PET-MAD-S 1.6+D3(BJ) (machine-learned potential) predicts that MgHg2ZnTe4 in P-4m2 has a Voigt–Reuss–Hill shear modulus of 14.86 GPa, a Young's modulus (Voigt–Reuss–Hill average) of 39.95 GPa, an elastic constant C11 of 66.34 GPa, an elastic constant C12 of 23.87 GPa, an elastic constant C13 of 37.10 GPa and an elastic constant C33 of 55.84 GPa.
r2SCAN+rVV10 gives TiWInC in P6_3mc an average DOS within approximately ±0.2 eV of the Fermi level of 0.384 states/eV per atom.
HSE06 predicts that LaNiAs in P6_3/mmc has an average DOS within approximately ±0.2 eV of the Fermi level of 0.164 states/eV per atom.
LDA predicts that cubic perovskite TlNiF3 has a highest spin magnetic moment among all atomic sites of 1.519 μ_B.
MACE-MPA-0 (machine-learned potential) gives Mn3Co2 in C2/c a bulk elastic modulus of 184 GPa.
CAM-B3LYP predicts that Na4AlGaF10 in C2/m has a calculated direct band gap of 11.41 eV and a median of the energy distribution of optical transitions of 21.77 eV.
SevenNet-0 (machine-learned potential) gives CaLi in Pm-3m a longitudinal wave velocity of the polycrystalline aggregate of 4.318 km s⁻¹, a polycrystalline shear wave velocity of 2.420 km s⁻¹ and an elastic Debye temperature θ_D of 254.4 K.
HSE06 predicts that Zr2NbFe2 in Immm has an average DOS within approximately ±0.2 eV of the Fermi level of 0.676 states/eV per atom.
r2SCAN gives rock-salt GeSe in Fm-3m a unit-cell parameter a of 5.616 Å, a mass per unit volume of 5.684 g/cm3 and a mean NN distance of 2.808 Å. Measurements on GeSe (Fm-3m) find a = 5.73 Å (high-temperature cubic B1). Measurements on GeSe (orthorhombic, Pnma) find a density of 5.6 g/cm³ (298 K).
r2SCAN gives Co7Pd in P-6m2 a magnetic moment per atom of 1.61 μB per atom.
AM05 predicts that Rb2SnH5F in I4mm has a mean atomic volume of 18.0 Å^3/atom.
HSE06 gives HgSb2 in P-3m1 an average DOS within approximately ±0.2 eV of the Fermi level of 0.271 states/eV per atom and a Fermi-surface average of v_F of 8.967 10⁵ m/s.
SCAN+rVV10 gives CdPtSn in F-43m a formation enthalpy of -0.48 eV per atom.
PBEsol+DMFT predicts that Hf3V3GeSi2 in P-62m has a largest local d moment surviving at long times in the paramagnet of 0.855 μ_B, an instantaneous d-shell moment (maximum over sites) of 2.065 μ_B and an effective mass enhancement of 1.727.
SevenNet-0+D3(BJ) (machine-learned potential) predicts that Be2CuScTe4 in Ama2 has a formation enthalpy of -0.40 eV per atom.
r2SCAN+rVV10 gives C6H12N2PdS4 in P-1 (pressure: 1.5 GPa) (remark: doubtful) an electron effective mass of 5.53 mₑ.
OFR2 predicts that Fe3GeTe2 in P63/mmc has an average DOS within approximately ±0.4 eV of the Fermi level of 0.597 states/eV per atom, an electron spin polarization in an energy window around E_F of -0.92 % and a highest spin magnetic moment among all atomic sites of 2.632 μ_B. Experiment gives Fe3GeTe2 (P63/mmc) an ordered moment of 1.625 μB (for Fe, saturation moment per Fe at 0 K).
HSE06 gives Ni2In-type MnNiSi (pressure: 6 GPa) a calculated bandgap of 0.00 eV.
HISS+SOC gives La2Pd4P3 in I-4m2 a calculated bandgap of 0.00 eV.
rev-vdW-DF2 predicts that montroydite (HgO) in Pnma (-1.6% uniaxial strain along [010]) has a hole effective mass (harmonic mean over directions) of 1.264 mₑ, a median of the energy distribution of optical transitions of 4.905 eV, an energy relative to the unstrained structure of 0.728 meV per atom and a uniaxial stress σ (positive in tension) of -0.718 GPa.
PET-OMat-S (machine-learned potential) gives Mn4FeAl5 in P4/mmm (remark: doubtful: it relaxed to a cell whose proportions differ from the given one's by over 8%) a mean atomic volume of 13.0 Å^3/atom.
PBEsol predicts that Pu2O2S in P-3m1 (+2.4% [0001] uniaxial strain, lateral dimensions fixed) has a highest spin magnetic moment among all atomic sites of 4.220 μ_B, an energy relative to the unstrained structure of 5.470 meV per atom and a uniaxial stress σ (positive in tension) of 4.327 GPa.
SOGGA11 predicts that SnCd3Se4 in I4/mmm (-1% biaxial strain in the (001) plane) has an average DOS within approximately ±0.2 eV of the Fermi level of 0.154 states/eV per atom, an energy relative to the unstrained structure of 2.990 meV per atom and a ⟨σ_∥⟩ (tension positive) of -1.651 GPa.
r2SCAN gives FePt6Ni in P4/mmm ((001)-plane biaxial strain: -1%) an average DOS within approximately ±0.2 eV of the Fermi level of 0.828 states/eV per atom and a highest spin magnetic moment among all atomic sites of 3.592 μ_B.
rSCAN predicts that Ti3Fe2Pd in P4/mmm has an average DOS within approximately ±0.2 eV of the Fermi level of 0.558 states/eV per atom.
PBEsol+U gives Gd3FeIn in Pm-3m (remark: doubtful) a magnetic moment per atom of 4.26 μB per atom.
HSE03 predicts that Y2NiSnO6 in P4/mmm has a magnetic moment per atom of 0.20 μB per atom.
GFN1-xTB (tight binding) predicts that Ga4NP2As in Cm (uniaxial strain ∥ [001]: -3%) has a mean atomic volume of 20.0 Å^3/atom.
LDA gives Ca2I3Br in P-3m1 a calculated direct band gap of 2.447 eV.
r2SCAN predicts that CsNa2As in Fm-3m has a mean atomic volume of 28.7 Å^3/atom.
PBEsol+DMFT predicts that V3Pt5 in P2/m (on the lattice of Mn3Pt5) has a largest local d moment surviving at long times in the paramagnet of 0.871 μ_B, an instantaneous d-shell moment (maximum over sites) of 2.095 μ_B and an effective mass enhancement of 1.525.
r2SCAN predicts that Al5As4Sb in I-4 (+1.5% uniaxial strain along [001]) has a hole effective mass (harmonic mean over directions) of 0.265 mₑ, an energy relative to the unstrained structure of 1.308 meV per atom and a uniaxial stress σ (positive in tension) of 1.182 GPa.